Calculated properties

Formula; Symmetry; Method; Remark; E_form [eV atom⁻¹]; experimental value
AuNa₄HCl₂; P2/m; r2SCAN; -; -1.09; -
VAgBaNaSe₄; I4̄; r2SCAN+rVV10; -; -1.15; -
ordered Sr₁.₇₅Ca₀.₂₅As; R3m; WC; -; -0.93; -
TiZr₂TaN₄; Pmm2; r2SCAN; -; -1.69; -
Zr5VAu2; P-4m2; r2SCAN+D3(BJ); not the ground state; -0.33; -
LiGeP; R3m; LDA; -; -0.33; -
InGaAl4As6; P3m1; PBEsol; -; -0.36; -
ScMgNS; P4/mmm; r2SCAN; -; -1.54; -
TeSeO4; Pmc21; SevenNet-0+D3(BJ) (machine-learned potential); doubtful: it relaxed to a cell whose proportions differ from the given one's by over 8%; -0.93; -
SnMgSSe; C2/m; PBEsol; -; -0.86; -
In₂AlAg₃Pd₃Pt₃; Cmm2; r2SCAN; -; -0.42; -
Ga₄SbAsBi₂; I4̄; LDA; doubtful: it includes the strain energy of another functional's geometry; -0.08; -
ordered Mo₀.₅W₀.₅Au₅; C2/m; MACE-MPA-0 (machine-learned potential); -; 0.30; -
BiPdCe; P6₃/mmc; r2SCAN; -; -0.95; -
Y2B3C; Imm2; r2SCAN+SOC; -; -0.54; -
SnAgBa; P6̄m2; LDA; -; -0.52; -
L12 zirconium trialuminide; Pm3̄m; optB88-vdW; -; -0.48; ZrAl3 (D023 tetragonal (tI16), I4/mmm): formation enthalpy -206.4 kJ/mol (298 K, solution calorimetry in liquid Al)
Ga₄PtRu₂; I4/mmm; PBEsol; -; -0.38; -
SnMo₃Ti₃Ge; R3; PET-MAD-S 1.6 (machine-learned potential); -; -0.35; -
WMgSe₄; P2/c; TM; -; -0.42; -
Hf2VAu; P4/mmm; TPSS; -; -0.23; -
ordered Hf₀.₅Zr₀.₅N; Pmma; HSE06; doubtful: it includes the strain energy of another functional's geometry; -1.78; -
TaZrSi; Fmmm; PET-OMAD-S (machine-learned potential); -; -0.73; -
NiScGe; P6̄2m; LDA; doubtful: it includes the strain energy of another functional's geometry; -0.84; -
MoWGeSi₃; Amm2; r2SCAN; -; -0.27; -
CdZn2Ga; P4/mmm; PBEsol; -; 0.09; -
RhCaO₆I; P312; PBEsol; -; -1.28; -
SbGa₂NAs₂; Imm2; HSE06; -; 0.12; -
Ta₂Cr₂C₃; C2/m; r2SCAN; -; -0.42; -
InGeSb; P6₃mc; LDA; doubtful: it includes the strain energy of another functional's geometry; 0.09; -
AgCu; P4/nmm; r2SCAN; -; 0.08; -
NbTaHf₂S₄Se₄; C2/m; HSE06+D3(BJ); -; -1.33; -